Simulation summary

formula; space group; case; theory; remark; result; observed
tetragonal lead tin niobium oxide (Pb2SnNbO6); P4/mmm, No. 123; -; DFT (PBEsol); -; density of states within about 0.2 eV of the Fermi energy 0.380 states/eV per atom; -
tetragonal Pu-Rh-In compound Pu2Rh2In; P4/mbm, No. 127; uniaxial [100] strain of +2.4%; PBEsol+SOC; -; "density of states within about 0.2 eV of the Fermi energy 2.437 states/eV per atom; maximum atom-resolved spin moment 4.391 Bohr magnetons; largest single-atom μ_orb (magnitude) 2.527 Bohr magnetons"; -
CdI2-type zirconium(IV) telluride; -; uniaxial strain ∥ [11-20]: +2%, transverse dimensions constant; r2SCAN+D3(BJ); -; "density of states within about 0.2 eV of the Fermi energy 0.203 states/eV per atom; mean Fermi speed 3.584 10⁵ m/s; strain-induced change in total energy 2.807 meV atom⁻¹; uniaxial stress (+ tensile, − compressive) 1.453 GPa"; -
orthorhombic Si2C3; Imma, No. 74; under biaxial strain of +1.6% in the (010) plane; optB88-vdW; doubtful: the k-mesh, or the interpolation on it, may be too coarse; density of states within about 0.2 eV of the Fermi energy 0.221 states/eV per atom; -
rhombohedral mercury zinc arsenide (HgZn4As3); R-3m, No. 166; -; DFT (PBEsol); -; density of states within about 0.2 eV of the Fermi energy 0.271 states/eV per atom; -
Ta4Pt5Pd; P4/mmm; -; r2SCAN+SOC; -; density of states within about 0.2 eV of the Fermi energy 0.608 states/eV per atom; -
orthorhombic Co-Ni-Fe-Cu compound CoNiFeCu; Pmm2, No. 25; -; DFT (r2SCAN); -; "density of states within about 0.2 eV of the Fermi energy 0.657 states/eV per atom; near-E_F spin polarization -53.31 %; maximum atom-resolved spin moment 2.885 Bohr magnetons"; -
NbAu; P4/mmm; +2% biaxial strain in the (001) plane, other dimensions held; v2-sregTM; -; "density of states within about 0.2 eV of the Fermi energy 0.841 states/eV per atom; mean Fermi speed 5.150 10⁵ m/s"; -
B2 ruthenium monoaluminide; -; under biaxial strain of +0.8% in the (110) plane; LAK; -; "density of states within about 0.2 eV of the Fermi energy 0.777 states/eV per atom; mean Fermi speed 5.674 10⁵ m/s; strain-induced change in total energy 1.163 meV atom⁻¹; average in-plane stress (σ_xx + σ_yy)/2 (tensile > 0) 2.979 GPa"; -
NaMnAs; P4/nmm; at 4.5 GPa; BLYP; -; "density of states within about 0.2 eV of the Fermi energy 0.759 states/eV per atom; near-E_F spin polarization -20.97 %; maximum atom-resolved spin moment 2.150 Bohr magnetons"; NaMnAs (PbFCl type, P4/nmm) at ambient pressure: ordered moment 4.01 μB (for Mn, extrapolated to 0 K)
orthorhombic Ca-Y-Zn-Ga compound CaYZn2Ga4; Amm2, No. 38; -; MS0; -; density of states within about 0.2 eV of the Fermi energy 0.348 states/eV per atom; -
tetragonal calcium iron nickel silicide (CaFeNiSi2); I-4m2, No. 119; -; r2SCAN-L; doubtful: the average over energy may be far from the value at the Fermi level itself, and can even change the other way; density of states within about 0.2 eV of the Fermi energy 0.453 states/eV per atom; -
tetragonal nickel ruthenium germanide (NiRu2Ge2); P4/mbm, No. 127; under an applied pressure of 5 GPa; DFT-LDA; -; density of states within about 0.2 eV of the Fermi energy 0.811 states/eV per atom; -
Ti2CoPt2CuAl2; P-4m2; -; TM; not the ground state; "density of states within about 0.2 eV of the Fermi energy 0.325 states/eV per atom; near-E_F spin polarization 16.25 %; maximum atom-resolved spin moment 1.562 Bohr magnetons"; -
monoclinic platinum iridium nickel germanide (PtIr2NiGe4); Pm, No. 6; -; SOGGA11; -; density of states within about 0.2 eV of the Fermi energy 0.217 states/eV per atom; -
hexagonal Hf-Zr-Ga-Bi compound Hf3Zr3GaBi2; P-62m, No. 189; -; DFT-LDA; -; density of states within about 0.2 eV of the Fermi energy 0.380 states/eV per atom; -
monoclinic TiCr2Te2Se2; Cm, No. 8; uniaxial [100] strain of -0.5%; DFT (r2SCAN); -; "density of states within about 0.2 eV of the Fermi energy 0.304 states/eV per atom; near-E_F spin polarization 49.27 %; maximum atom-resolved spin moment 3.220 Bohr magnetons"; -
trigonal Ru-Ag-Cu compound Ru2AgCu5; P3m1, No. 156; uniaxial strain ∥ [0001]: +3%, transverse dimensions constant; LAK; -; "density of states within about 0.2 eV of the Fermi energy 0.737 states/eV per atom; strain-induced change in total energy 6.731 meV atom⁻¹; uniaxial stress (+ tensile, − compressive) 6.035 GPa"; -
tetragonal titanium tungsten germanide (Ti2WGe2); P4/mbm, No. 127; -; hybrid DFT (HSE06); -; "density of states within about 0.2 eV of the Fermi energy 0.263 states/eV per atom; elastic stiffness coefficient c11 -46.31 GPa; elastic stiffness coefficient c12 562.5 GPa; elastic stiffness coefficient c13 103.3 GPa; elastic stiffness coefficient c33 262.4 GPa; elastic stiffness coefficient c44 126.1 GPa"; -
orthorhombic Fe-Pt-Pd-Ni compound Fe3Pt2PdNi2; Pmmm, No. 47; -; r2SCAN-L; -; "density of states within about 0.2 eV of the Fermi energy 0.598 states/eV per atom; near-E_F spin polarization -50.00 %; maximum atom-resolved spin moment 3.007 Bohr magnetons"; -
FeSc2Si2; P4/mbm; -; DFT (r2SCAN); -; "density of states within about 0.2 eV of the Fermi energy 0.683 states/eV per atom; near-E_F spin polarization -9.51 %; maximum atom-resolved spin moment 2.292 Bohr magnetons"; -
YZr2Co4Zn; R-3m; -; DFT-LDA; -; "density of states within about 0.2 eV of the Fermi energy 0.819 states/eV per atom; near-E_F spin polarization 14.04 %; maximum atom-resolved spin moment 0.287 Bohr magnetons"; -
hexagonal manganese cobalt germanide (MnCoGe); P63/mmc, No. 194; uniaxial strain ∥ [11-20]: -2.25%, transverse dimensions constant; HISS; -; "density of states within about 0.2 eV of the Fermi energy 0.202 states/eV per atom; near-E_F spin polarization -1.53 %; maximum atom-resolved spin moment 3.860 Bohr magnetons"; MnCoGe (hexagonal Ni2In-type, P63/mmc): ordered moment 2.4 μB (for Mn, NMR)
trigonal Nb-W-Mo compound NbWMo; P3m1, No. 156; under an applied pressure of 16 GPa; DFT (PBEsol); -; "density of states within about 0.2 eV of the Fermi energy 0.461 states/eV per atom; mean Fermi speed 8.619 10⁵ m/s; ΔH relative to C2/m -6.70 meV atom⁻¹"; -
tetragonal Ru-Cu-Al compound RuCu3Al5; I-4m2, No. 119; -; OFR2; -; density of states within about 0.2 eV of the Fermi energy 0.466 states/eV per atom; -
antiperovskite Co3FeN; -; uniaxial [110] strain of +1.2%; rMGGAC; -; "density of states within about 0.2 eV of the Fermi energy 0.563 states/eV per atom; near-E_F spin polarization -81.57 %; maximum atom-resolved spin moment 3.291 Bohr magnetons"; -
MgPd3; Pmmn; -; DFT (PBEsol); -; density of states within about 0.2 eV of the Fermi energy 0.775 states/eV per atom; -
Al; Im-3m; at 2.5 GPa; HSEsol; -; "density of states within about 0.2 eV of the Fermi energy 0.349 states/eV per atom; mean Fermi speed 18.41 10⁵ m/s"; -
tetragonal Ti-Zn-Sn compound Ti6ZnSn; P4/mmm, No. 123; under biaxial strain of +0.75% in the (001) plane; SOGGA; -; density of states within about 0.2 eV of the Fermi energy 1.105 states/eV per atom; -
orthorhombic PbSiC2; Pmm2, No. 25; -; optB88-vdW; -; density of states within about 0.2 eV of the Fermi energy 0.316 states/eV per atom; -
monoclinic iridium nickel germanide (Ir5NiGe4); Pm, No. 6; with the lattice vectors of Co5NiGe4; DFT (r2SCAN); -; density of states within about 0.2 eV of the Fermi energy 0.581 states/eV per atom; -
PbHg2ZnSe4; Pm; -; optB88-vdW; -; density of states within about 0.2 eV of the Fermi energy 0.098 states/eV per atom; -